Within PBEsol, RhCo4NiGa2 (space group R-3m) is found to have an energy of formation of -0.09 eV/atom. Ga2AlAs3 (space group Cmc21) was studied in HSE06, where its lattice constant a equals 4.005 Å, its lattice constant b equals 20.78 Å, its lattice constant c equals 6.587 Å, its density equals 4.740 g/cm³, its mean distance to the nearest neighbour equals 2.453 Å and its shortest distance from As to its first shell of neighbours equals 2.451 Å. HfPdCuIn (space group F-43m) was studied in PET-OMat-S (machine-learned potential), where its shear modulus (Hill average) equals 37.70 GPa, its Young's modulus (Hill average) equals 103.2 GPa, its elastic constant C11 equals 151.3 GPa, its elastic constant C12 equals 120.8 GPa, its elastic constant C44 equals 67.95 GPa and its Poisson's ratio (Hill average) equals 0.369. Within PET-OMat-S+D3(BJ) (machine-learned potential), C8H20Cu2I2N4S4 (space group P-1) (at 2 GPa) is found to have a volume of 10.7 Å³/atom. When C8H20Cu2I2N4S4 (P-1) at ambient pressure is measured, the volume is 12.75 Å³/atom (296 K, diffraction).